Simulation summary

Crystal  Space group  Case  Theory  Remark  Result  experimental value
rock-salt magnesium sulfide  -  -  BLYP  -  elastic stiffness coefficient c33 119 GPa; elastic stiffness coefficient c44 55.3 GPa; elastic stiffness coefficient c66 55.3 GPa  -
cesium triborate  #19  -  LAK  -  E_f -2.6 eV per atom  -
Cs2CdSn3Se8  P212121  -  revPBE+D3  -  a 7.932 Å; cell parameter along the b axis 12.509 Å; unit-cell parameter c 18.484 Å  a = 7.934, b = 12.734, c = 18.539 Å (293 K, diffraction, on the paper's own axes)
RbSe2Tb  #166  -  GGA-PBEsol  -  V/N 30 Å³ per atom  volume = 30.37 Å³/atom (153 K, diffraction)
LiCaAlF6  P-31c  -  BLYP  -  theoretical smallest direct gap 7.67 eV  optical gap = 11.07 eV (VUV absorption edge at 112 nm)
BiCu3S3  P212121  -  MS2  it relaxed far from the starting structure  theoretical band gap Eg 0.6 eV  optical gap = 1.45 eV (approximate value)
inverse spinel magnesium ferrite  #74  -  B3LYP  in the model cell's axes, which needn't be the real crystal's  elastic stiffness coefficient c11 302 GPa; elastic stiffness coefficient c12 95.3 GPa; elastic stiffness coefficient c13 129 GPa; elastic stiffness coefficient c33 264 GPa; elastic stiffness coefficient c44 102 GPa; elastic stiffness coefficient c66 64.5 GPa  -
α-manganese arsenide  -  -  PET-OMat (a learned potential that was trained on PBE), at its own relaxed structure and not DFT's  -  V/N 16 Å³ per atom  MnAs (Pnma): volume = 16.73 Å³/atom (diffraction)
calcium carbide  #139  -  BEEF-vdW, with its ensemble's spread  -  E_f -0.1 eV per atom  formation enthalpy = -58.99 kJ/mol (298 K)
chromium(III) sulfate  #148  -  vdW-DF2  -  E_f -1.5 eV per atom  formation enthalpy = -2950 kJ/mol (hexagonal, 298 K)
pyrochlore O7Sn2Ta2  -  -  B3LYP  -  V/N 14 Å³ per atom  volume = 13.04 Å³/atom (diffraction)
aragonite-type lead carbonate  -  -  vdW-DF2  -  theoretical smallest direct gap 3.21 eV  band gap = 4.4 eV
tetragonal TlInSe2  I4/mcm  -  r2SCAN+rVV10  -  E_f -0.7 eV per atom  -
ScOs2  P63/mmc  on the r2SCAN structure  RPA  -  E_coh 7.43 eV per atom  -
CeRu2Si2  #139  -  HSE06+D3  -  E_f -1.1 eV per atom  -
rock-salt vanadium nitride  -  -  revPBE+D3  -  V/N 8 Å³ per atom  volume = 8.82 Å³/atom (293 K, diffraction)